When Cu1 Fe1 Pd2 (#123) ([001] axis strained uniaxially by -0.75%) is calculated with DFT-HSE06 (remark: doubtful: the cells may be in different spin or electronic states, so their differences needn't come from the stated change; without LO-TO splitting), the highest Γ-point phonon frequency is 235 cm-1.
We ran DFT-r2SCAN on Ac1 La1 Rb2 Se4 (#10) (remark: without LO-TO splitting) and found that its highest Γ-point phonon frequency is 154 cm-1.
We ran DFT-r2SCAN on VRu2Si (Fm-3m) (at 10 GPa) (remark: not the ground state; without LO-TO splitting) and found that its highest Γ-point phonon frequency is 323 cm-1.
We ran DFT-HSE06 on Zr2TaNbGe2 (Immm) (+3% biaxial strain in the (001) plane, other dimensions held) (remark: without LO-TO splitting) and found that its highest Γ-point phonon frequency is 244 cm-1.
We ran DFT-PBEsol on Hf2CrN (Immm) (remark: without LO-TO splitting) and found that its highest Γ-point phonon frequency is 823 cm-1.
When Fe1 Mg1 Pt2 (#123) (biaxially strained by +1% in the (001) plane) is calculated with SevenNet-l3i5 (machine-learned potential) (remark: doubtful: it relaxed to a cell whose proportions differ from the given one's by over 8%; without LO-TO splitting), the highest Γ-point phonon frequency is 337 cm-1.
When Cd1 Te1 ([110] axis strained uniaxially by +1.6%) is calculated with DFT-HSE06 (remark: without LO-TO splitting), the highest Γ-point phonon frequency is 136 cm-1. As measured, unstrained Cd1 Te1 (F-43m) has a highest zone-centre phonon of 141 cm⁻¹ (Raman scattering).
When Ag1 F6 Ga1 Rb2 (#164) is calculated with DFT-r2SCAN (remark: without LO-TO splitting), the highest Γ-point phonon frequency is 505 cm-1.